First-principles data

## Ni2ZrTi [C2/m]
HSE06 results
average DOS within approximately ±0.2 eV of the Fermi level: 0.346 states/eV per atom

## Ge$_{12}$SiSn$_{3}$ [P3m1, No. 156]
GFN1-xTB (tight binding) results
Hill-averaged shear modulus G$_{H}$: 25.15 GPa
polycrystalline Young's modulus (Hill): 66.95 GPa
elastic constant C$_{11}$: 97.68 GPa
elastic constant C$_{12}$: 50.64 GPa
elastic constant C$_{13}$: 44.74 GPa
elastic constant C$_{33}$: 118.9 GPa

## GePb$_{6}$Si$_{5}$ [P3m1, No. 156]
SCAN results
remark: doubtful: it includes the strain energy of another functional's geometry
formation energy per atom: 0.3 eV/atom

## NpSn$_{3}$ intermetallic [Pm$\bar{3}$m, No. 221], +3% biaxial strain in the (001) plane
PBEsol results
calculated band gap E$_{g}$: 0.0 eV
observed: unstrained NpSn3 (Pm-3m): band gap 0 eV (a metal, no gap)